Ga3P2As in I-4m2, neutral P vacancy, 30-atom cell
functional: PBEsol
calculated widest DOS gap near the Fermi level EF: 0.536 eV
calculated energy of the lowest unoccupied state relative to the highest occupied state: 0.000 eV

ordered Si2.25Ge0.75N4 in P1, triclinic
functional: revTPSS
calculated widest DOS gap near the Fermi level EF: 4.191 eV
calculated energy of the lowest unoccupied state relative to the highest occupied state: 4.191 eV

AlNbO4 in Cmmm, orthorhombic, nitrogen incorporated on the oxygen sublattice (N_O) (next to 1 Al and 2 Nb), 1/16 substitution
functional: LDA
calculated widest DOS gap near the Fermi level EF: 1.151 eV
calculated energy of the lowest unoccupied state relative to the highest occupied state: 0.000 eV

Li2Be2GeS in P4mm, tetragonal
functional: mBJ
calculated widest DOS gap near the Fermi level EF: 0.931 eV
calculated energy of the lowest unoccupied state relative to the highest occupied state: 0.931 eV

scheelite-type NaReO4, nitrogen incorporated on the oxygen sublattice (N_O), dopant: N, 6.25%
functional: PBE+rVV10L
calculated widest DOS gap near the Fermi level EF: 2.365 eV
calculated energy of the lowest unoccupied state relative to the highest occupied state: 0.461 eV

PbSbO2Cl in Cmcm, orthorhombic, copper incorporated on the lead sublattice (Cu_Pb), 1/6 substitution
functional: HSE06
remark: doubtful
calculated widest DOS gap near the Fermi level EF: 2.824 eV

MgCd2Se3 in P3m1, trigonal, arsenic incorporated on the selenium sublattice (As_Se) (site 2 of 6), 1/18 substitution
functional: HSE06
remark: doubtful
calculated widest DOS gap near the Fermi level EF: 1.432 eV
net spin magnetisation per cell: 0.000 μB
largest local magnetic moment (spin contribution): 0.000 μB

LiAg3I4 in P-43m
functional: HSE03
calculated widest DOS gap near the Fermi level EF: 2.863 eV
calculated energy of the lowest unoccupied state relative to the highest occupied state: 2.863 eV

PdSeS in P21/c, neutral S vacancy, 24-atom cell
functional: PBE
remark: doubtful: it relaxed to a cell whose proportions differ from the given one's by over 8%
calculated widest DOS gap near the Fermi level EF: 0.223 eV
calculated energy of the lowest unoccupied state relative to the highest occupied state: 0.223 eV
expt.: undoped PdSeS (alloy, Pbca): band gap 0.65 eV

coesite (SiO2) in C2/c, monoclinic, tin incorporated on the silicon sublattice (Sn_Si) (site 2 of 2), 1/8 substitution
functional: PBE
calculated widest DOS gap near the Fermi level EF: 3.757 eV
calculated energy of the lowest unoccupied state relative to the highest occupied state: 3.757 eV
expt.: undoped SiO2 (quartz, P3121): band gap 9.0 eV (approximate)

ZB InP, tin incorporated on the indium sublattice (Sn_In), 1/16 substitution
functional: PBEsol+D3(BJ)
calculated widest DOS gap near the Fermi level EF: 0.358 eV
calculated energy of the lowest unoccupied state relative to the highest occupied state: 0.000 eV
expt.: undoped InP (F-43m): band gap 1.35 eV (300 K)

ordered Hg0.25Zn0.75S in P3m1, trigonal, bromine incorporated on the sulfur sublattice (Br_S) (site 4 of 4), ε_biaxial = +0.75%, strain plane (0001) in the ordered-cell basis, Br doping level 6.25%
functional: PBE+D3(BJ)
calculated widest DOS gap near the Fermi level EF: 0.586 eV
calculated energy of the lowest unoccupied state relative to the highest occupied state: 0.000 eV

ordered Cd0.5Zn0.5Se0.5Te0.5 in Cm, monoclinic, aluminum incorporated on the zinc sublattice (Al_Zn) (next to 1 Se and 3 Te), dopant: Al, 16.7%
functional: r²SCAN
calculated widest DOS gap near the Fermi level EF: 0.708 eV
calculated energy of the lowest unoccupied state relative to the highest occupied state: 0.000 eV

GeSi2N4 in P2_1/m, monoclinic, neutral silicon-on-germanium antisite (Si_Ge), 28-atom simulation cell
functional: PBEsol
calculated widest DOS gap near the Fermi level EF: 3.545 eV
calculated energy of the lowest unoccupied state relative to the highest occupied state: 3.545 eV

ordered Sn0.25Ge0.125Si0.625 in Amm2, orthorhombic, neutral tin-on-germanium antisite (Sn_Ge), 32-atom simulation cell
functional: HSE06
calculated widest DOS gap near the Fermi level EF: 0.493 eV
calculated energy of the lowest unoccupied state relative to the highest occupied state: 0.493 eV

Al4SiO8 in C2/m, monoclinic, neutral oxygen vacancy (V_O) (next to 4 Al), 26-atom simulation cell
functional: HSE06@PBE
calculated widest DOS gap near the Fermi level EF: 4.432 eV
calculated energy of the lowest unoccupied state relative to the highest occupied state: 4.432 eV
expt.: undoped Al4SiO8 (mullite, Pbam): band gap 7.7 eV (single crystal, electron energy loss)

halite (NaCl)
functional: HSE06@PBE
calculated widest DOS gap near the Fermi level EF: 6.514 eV
calculated energy of the lowest unoccupied state relative to the highest occupied state: 6.514 eV
expt.: band gap 8.5 eV (NaCl type)

Ga5AlAs6 in Pm, monoclinic, neutral gallium vacancy (V_Ga) (site 1 of 5), 24-atom simulation cell
functional: PBEsol
calculated widest DOS gap near the Fermi level EF: 0.505 eV
calculated energy of the lowest unoccupied state relative to the highest occupied state: 0.000 eV

Ti4Pt4Ge3Si in Amm2, neutral Ti vacancy (site 2 of 3), 24-atom cell
functional: PBEsol
calculated widest DOS gap near the Fermi level EF: 0.394 eV
calculated energy of the lowest unoccupied state relative to the highest occupied state: 0.000 eV

ordered Mg0.5Zn0.5Te in R3m, rhombohedral, neutral zinc vacancy (V_Zn) (site 1 of 2), 32-atom simulation cell
functional: PBE+D3(BJ)
remark: doubtful: the moment doesn't fit the electron count, so bands are partly filled on this k-mesh
calculated widest DOS gap near the Fermi level EF: 1.256 eV
calculated energy of the lowest unoccupied state relative to the highest occupied state: 0.000 eV

MnAl2O4 spinel, silver incorporated on the manganese sublattice (Ag_Mn), 1/8 substitution
functional: HSEsol
calculated widest DOS gap near the Fermi level EF: 3.882 eV
calculated energy of the lowest unoccupied state relative to the highest occupied state: 0.432 eV
net spin magnetisation per cell: 6 μB
largest local magnetic moment (spin contribution): 4.493 μB

ordered Sc0.5In0.5N in Pmn2_1, orthorhombic, carbon incorporated on the nitrogen sublattice (C_N) (next to 1 In and 3 Sc), 1/16 substitution
functional: PBE0+D3(BJ)
calculated widest DOS gap near the Fermi level EF: 2.498 eV
calculated energy of the lowest unoccupied state relative to the highest occupied state: 2.498 eV
net spin magnetisation per cell: 1 μB
largest local magnetic moment (spin contribution): 0.514 μB

ordered WS1.5Se0.5 in P3m1, trigonal
functional: HSE06@PBE
calculated widest DOS gap near the Fermi level EF: 1.370 eV
calculated energy of the lowest unoccupied state relative to the highest occupied state: 1.370 eV

Ga5AlN6 in P31m, trigonal, carbon incorporated on the nitrogen sublattice (C_N) (site 1 of 3), dopant: C, 16.7%
functional: WC
calculated widest DOS gap near the Fermi level EF: 2.229 eV
calculated energy of the lowest unoccupied state relative to the highest occupied state: 0.000 eV

MgGeP2 in Pna2_1, orthorhombic, gallium incorporated on the germanium sublattice (Ga_Ge), 1/8 substitution
functional: r²SCAN
calculated widest DOS gap near the Fermi level EF: 1.649 eV
calculated energy of the lowest unoccupied state relative to the highest occupied state: 0.000 eV
expt.: undoped MgGeP2 (sphalerite, F-43m): band gap 2.0 eV

ordered Ga0.5Al0.5N in R3m, rhombohedral, neutral nitrogen vacancy (V_N) (next to 3 Al and 1 Ga), 28-atom simulation cell
functional: LAK
calculated widest DOS gap near the Fermi level EF: 2.618 eV
calculated energy of the lowest unoccupied state relative to the highest occupied state: 0.626 eV

ordered Si0.5Ge0.5 in Pmna, orthorhombic, neutral silicon-on-germanium antisite (Si_Ge), 32-atom supercell at -3% (001) epitaxial strain
functional: PBE0
remark: doubtful
calculated widest DOS gap near the Fermi level EF: 1.333 eV
calculated energy of the lowest unoccupied state relative to the highest occupied state: 1.333 eV
expt.: Si0.5Ge0.5 (alloy, amorphous): optical gap 1.43 eV (film, hydrogenated a-Si,Ge:H, about 50 at.% Ge, magnetron sputtered, Tauc plot)

GaSe, atomically thin sheet
functional: HSE06
calculated widest DOS gap near the Fermi level EF: 2.653 eV
calculated energy of the lowest unoccupied state relative to the highest occupied state: 2.653 eV

wurtzite AlP in P63mc
functional: r²SCAN
calculated widest DOS gap near the Fermi level EF: 2.301 eV
calculated energy of the lowest unoccupied state relative to the highest occupied state: 2.301 eV
expt.: AlP (F-43m): band gap 2.45 eV (300 K)

ordered GeS0.25Te0.75 in Pm, monoclinic
functional: r²SCAN
calculated widest DOS gap near the Fermi level EF: 0.201 eV
calculated energy of the lowest unoccupied state relative to the highest occupied state: 0.201 eV

Na3VO4 in I-42m, tetragonal, biaxially strained by +2.4% in the (001) plane
functional: r²SCAN
calculated widest DOS gap near the Fermi level EF: 4.246 eV
calculated energy of the lowest unoccupied state relative to the highest occupied state: 4.246 eV

Sn3S5Se in P3m1, trigonal
functional: PBE+D3(BJ)
remark: doubtful: the k-points may have missed a band edge, or a crossing of bands
calculated widest DOS gap near the Fermi level EF: 0.803 eV
calculated energy of the lowest unoccupied state relative to the highest occupied state: 0.803 eV